[HSE06] (001)-oriented RhMg₂Sr surface in Cmcm, 12.0 Å slab (remark: doubtful: it includes the strain energy of another functional's geometry): surface energy = 0.72 J m⁻²
[rev-vdW-DF2] TiHfTaSe6 in P3m1, neutral Ta interstitial, 36-atom cell, from the pure elements (remark: doubtful: it includes the strain energy of another functional's geometry): energy of formation = -0.46 eV
[PBEsol] Ta2TiSi3C6 in P3m1, neutral Ti-on-Ta antisite (site 1 of 2), 36-atom cell: density of electronic states g(E) within roughly 0.4 eV on either side of the Fermi level = 0.310 states/eV per atom
[PBEsol] AgRbF₃ in I4/mcm: cell parameter a = 6.147 Å, c = 8.675 Å [experiment: a = 6.339, c = 8.437 Å (tetragonal distorted perovskite, 300 K, powder XRD)]